Calculated properties

LaCe2YS4 (P2/m) was studied in DFT-r2SCAN, where its magnetic moment equals 0.00 μ_B/atom.

LaZr2Ga2 (I4/mmm) was studied in DFT-r2SCAN, where its magnetic moment equals 0.37 μ_B/atom.

Sc<sub>2</sub>NiPt<sub>9</sub> (P4/mmm) was studied in DFT-r2SCAN, where its magnetic moment equals 0.00 μ_B/atom.

Sr<sub>2</sub>CoScO<sub>6</sub> (C2/m) was studied in r2SCAN+U, where its magnetic moment equals 0.20 μ_B/atom.

ordered K<sub>0.5</sub>Na<sub>0.5</sub>FeCl<sub>4</sub> (C2/m) was studied in r2SCAN+U+rVV10, where its magnetic moment equals 0.00 μ_B/atom.

KNa2CeCl8 (No. 10) was studied in r2SCAN+rVV10, where its magnetic moment equals 0.00 μ_B/atom.

Within DFT-r2SCAN, V2NiRh9 (P4/mmm) is found to have a magnetic moment of 0.00 μ_B/atom.

Within r2SCAN+rVV10, GdUTe4 (Imm2) is found to have a magnetic moment of 0.00 μ_B/atom.

Within DFT-r2SCAN, LaMn<sub>2</sub>Ge<sub>2</sub> (I4/mmm) is found to have a magnetic moment of 0.00 μ_B/atom. When LaMn2Ge2 (I4/mmm) is measured, the net moment is 0.624 μB/atom (roughly, the net moment of a noncollinear order, at 10 K, by SQUID magnetometry, on a single crystal).

Cs<sub>2</sub>NaTiF<sub>6</sub> (C2/m) was studied in r2SCAN+U, where its magnetic moment equals 0.10 μ_B/atom.

Within r2SCAN+U, KMnNpO<sub>6</sub> (P312) is found to have a magnetic moment of 0.33 μ_B/atom.

Within r2SCAN+rVV10, RbEu<sub>2</sub>I<sub>5</sub> (P2<sub>1</sub>/c) is found to have a magnetic moment of 1.75 μ_B/atom.

Ni<sub>5</sub>Al (P-62m) was studied in DFT-r2SCAN, where its magnetic moment equals 0.34 μ_B/atom.

Co4Cu (I4/m) was studied in DFT-r2SCAN, where its magnetic moment equals 1.48 μ_B/atom.

Within DFT-r2SCAN, Sc<sub>3</sub>MnNi<sub>2</sub> (P4/mmm) is found to have a magnetic moment of 0.00 μ_B/atom.

Within r2SCAN+rVV10, Ba<sub>7</sub>SbS<sub>5</sub> (Cmcm) is found to have a magnetic moment of 0.07 μ_B/atom.

Within DFT-r2SCAN, La<sub>2</sub>TiAu<sub>3</sub>Al<sub>4</sub> (P-4m2) is found to have a magnetic moment of 0.00 μ_B/atom.

ordered YIn<sub>0.5</sub>Al<sub>0.5</sub> (Amm2) was studied in DFT-r2SCAN, where its magnetic moment equals 0.13 μ_B/atom.

Within DFT-r2SCAN, Co4Ni7Rh (P-1) is found to have a magnetic moment of 1.12 μ_B/atom.

Gd2Sc2Ge2O (I4/mmm) was studied in DFT-r2SCAN, where its magnetic moment equals 2.25 μ_B/atom.

Within r2SCAN+rVV10, KYb(C<sub>2</sub>O<sub>4</sub>)<sub>2</sub>·4H<sub>2</sub>O (C2/c) is found to have a magnetic moment of 0.00 μ_B/atom.

Ni5Rh2Zn (Fmmm) was studied in DFT-r2SCAN, where its magnetic moment equals 0.62 μ_B/atom.

PdCrTe4 (C2/m) was studied in r2SCAN+rVV10, where its magnetic moment equals 0.00 μ_B/atom.

Within r2SCAN+U, Li<sub>2</sub>YUF<sub>8</sub> (I-4) is found to have a magnetic moment of 0.25 μ_B/atom.